First-principles data

CaNiRu2B2 in #65 / r2SCAN meta-GGA / volume per atom: 12.4 Å3/atom
copper silver selenide (AgCuSe) in #63 / r2SCAN+rVV10 / volume per atom: 19.3 Å3/atom [expt.: AgCuSe (Pmmn): volume = 17.57 Å³/atom (diffraction)]
CePt2Si2 in #129 / r2SCAN meta-GGA / volume per atom: 17.8 Å3/atom
B5PSe2S2 in #156 / r2SCAN+rVV10 / volume per atom: 14.3 Å3/atom